Calculations on the copper bismuth sulfide CuBiS<sub>2</sub> (P3m1, #156) (at 6 GPa) with GGA-PBE yield a density of states within about 0.2 eV of the Fermi level of 0.569 states/eV per atom and a mean Fermi velocity of 4.334 10⁵ m/s.

With LDA, we obtain for Hg<sub>7</sub>S<sub>6</sub>Se (Imm2, #44) a volume of 25 Å³ per atom.

Calculations on the lanthanum yttrium aluminum oxide LaYAl<sub>2</sub>O<sub>6</sub> (I-42m, #121) (+2.4% biaxial strain in the (001) plane, other dimensions held) with GGA-PBEsol (remark: doubtful) yield a hole mass (harmonic mean over directions) of 2.422 m_e.

Calculations on the copper indium gallium oxide Cu<sub>2</sub>InGaO<sub>4</sub> (P2/m, #10) with PBE+U (remark: doubtful) yield a hole mass (harmonic mean over directions) of 1.216 m_e.

With rSCAN, we obtain for HfZrTiS6 (R3, No. 146) a theoretical smallest direct gap of 1.117 eV.

With GGA-PBE, we obtain for the yttrium scandium indium nitride Y<sub>2</sub>ScInN<sub>4</sub> (R3m, #160) a hole mass (harmonic mean over directions) of 0.433 m_e.

With revTPSS, we obtain for BeCd<sub>4</sub>Se<sub>2</sub>Te<sub>3</sub> (Cm, #8) (+2% uniaxial strain along [001]) an energy relative to the unstrained cell of 1.130 meV/atom and a uniaxial stress, positive in tension of 0.626 GPa.

Calculations on In<sub>4</sub>PAs<sub>3</sub> (R3m, #160) with PBE+D3 yield a formation energy of -0.2 eV per atom.

Calculations on fluorite-type SrCl<sub>2</sub> (Fm-3m, #225) with GGA-PBE yield a lowest optical phonon at the zone centre (negative if imaginary) of 127.2 cm⁻¹, a mean electronic relative permittivity of 2.884, a long-wavelength refractive index (mean over directions) of 1.698 and a birefringence (extraordinary less ordinary index) of 0.000. Experiment gives it an electronic permittivity of 2.72 (fluorite) and a refractive index of 1.65 (at 589 nm).

With GGA-PBEsol, we obtain for Ga2AlAs2Sb (Imm2) (-0.75% uniaxial strain along [100]) an energy relative to the unstrained cell of 0.468 meV/atom and a uniaxial stress, positive in tension of -0.755 GPa.

Calculations on rock salt PbTe (Fm-3m, #225) (+1% biaxial strain in the (001) plane, other dimensions held) with GGA-PBEsol yield an energy relative to the unstrained cell of 2.575 meV/atom and a mean in-plane stress, positive in tension of 1.215 GPa.

Calculations on SiSn<sub>2</sub>GeO<sub>8</sub> (Cmm2, #35) with LDA+U yield an electron effective mass of 0.22 electron masses.

With LDA, we obtain for the Fe-Co-Pt-Ni compound FeCoPtNi (Pmmm, #47) (+0.8% biaxial strain in the (010) plane) a magnetic moment of 1.4 μB per atom. In experiments on unstrained Fe0.25Co0.25Ni0.25Pt0.25 (alloy, Fm-3m), the saturation moment per atom is 1.456 μB (50 K, isothermal magnetization curve).

With MACE-MPA-0 (machine-learned potential), we obtain for Pb<sub>2</sub>Ge<sub>5</sub>C (P3m1, #156) a lowest optical phonon at the zone centre (negative if imaginary) of 26.91 cm⁻¹.

With GLLB-SC, we obtain for the indium gallium phosphide In<sub>2</sub>GaP<sub>3</sub> (Cm, #8) a theoretical band gap of 1.7 eV.

Calculations on the zirconium titanium selenide ZrTiSe<sub>4</sub> (P-3m1, #164) with PET-MAD-S 1.6 (machine-learned potential) (remark: doubtful: it includes the strain energy of another functional's geometry) yield a formation energy of -1.4 eV per atom.

With PET-OMAD-S (machine-learned potential), we obtain for LaH2Cl (P6/mmm) an elastic constant C11 of 78.79 GPa, an elastic constant C12 of 36.17 GPa, an elastic constant C13 of 9.37 GPa, an elastic constant C33 of 171.4 GPa and an elastic constant C44 of -1.15 GPa.

Calculations on the zirconium hafnium nitride Zr<sub>2</sub>HfN<sub>3</sub> (P-3m1, #164) with rev-vdW-DF2 yield a density of states within about 0.2 eV of the Fermi level of 0.303 states/eV per atom.

Calculations on D022 NbGa<sub>3</sub> with GGA-PBE yield a density of states within about 0.2 eV of the Fermi level of 0.162 states/eV per atom, a mean Fermi velocity of 3.384 10⁵ m/s, a Drude plasma energy (along c) of 2.323 eV, a resistivity times mean free path, ρλ (mean over directions) of 47.44 10⁻¹⁶ Ω m² and a resistivity times mean free path, ρλ (along c) of 37.11 10⁻¹⁶ Ω m².

Calculations on Ag<sub>2</sub>CO<sub>3</sub> (C2/m, #12) (at 5 GPa) with r²SCAN yield a lattice constant a of 9.105 Å, a lattice constant b of 5.200 Å, a lattice constant c of 6.462 Å, a density of 6.494 g/cm³, a mean distance to the nearest neighbour of 1.674 Å and a shortest distance from O to its first shell of neighbours of 1.290 Å. When Ag2CO3 (P21/m) at ambient pressure is measured, the density is 6.08 g/cm³ (298 K).

With GGA-PBEsol, we obtain for the calcium zinc phosphide CaZn<sub>2</sub>P<sub>2</sub> (P-3m1, #164) (+2% biaxial strain in the (0001) plane, other dimensions held) (remark: doubtful) a static dielectric constant of 20.

With r²SCAN, we obtain for the Mn-Fe-Pd-Ni compound MnFe<sub>2</sub>Pd<sub>4</sub>Ni<sub>5</sub> (Pmm2, #25) (+1.2% biaxial strain in the (100) plane) a density of states within about 0.4 eV of the Fermi level of 0.558 states/eV per atom, a spin polarisation near the Fermi level of -49.65 % and a largest spin moment on one atom of 3.958 μB.

Calculations on a two-dimensional crystal of TiSTe with rSCAN yield a density of states within about 0.2 eV of the Fermi level of 0.260 states/eV per atom.

With optB88-vdW, we obtain for WNbS2Se2 (P-6m2) a formation energy of -0.9 eV per atom.